Computed values

DFT (r2SCAN) run on Mg2ZnN2 (I4/mmm) finished: V/N = 11.9 Å^3/atom
DFT (r2SCAN) run on SrRhIr (Fd-3m), random alloy finished: V/N = 19.0 Å^3/atom
r2SCAN+rVV10 run on Cd0.938Ag0.062S (P63mc), random alloy finished: V/N = 24.9 Å^3/atom
DFT (r2SCAN) run on Pd0.492Pt0.508 (#225), random solid solution finished: V/N = 15.1 Å^3/atom
r2SCAN+U run on Ba5V1.25Cr3.75O14 (C2/m), random alloy (remark: The cell didn't keep the structure that is given, since the atoms of one kind of site moved 0.09 Å together, so its values are those of a distorted form) finished: V/N = 14.3 Å^3/atom
r2SCAN+rVV10 run on CoIrTe4 (P2/m) finished: V/N = 23.5 Å^3/atom
r2SCAN+U run on monoclinic Ni3SnP4O16 (#6) finished: V/N = 11.1 Å^3/atom
DFT (r2SCAN) run on orthorhombic Sc4TeS2 (#63) finished: V/N = 20.4 Å^3/atom
DFT (r2SCAN) run on wolframite-type TaGaO4 finished: V/N = 10.6 Å^3/atom
DFT (r2SCAN) run on LuNb0.35Ta0.65O4 (#15), random solid solution finished: V/N = 11.8 Å^3/atom
DFT (r2SCAN) run on AgGa0.367Al0.633O2 (R-3m), random alloy finished: V/N = 11.4 Å^3/atom
r2SCAN+rVV10 run on tetragonal USbTe (#129) finished: V/N = 28.8 Å^3/atom [measured: volume = 28.15 Å³/atom (diffraction)]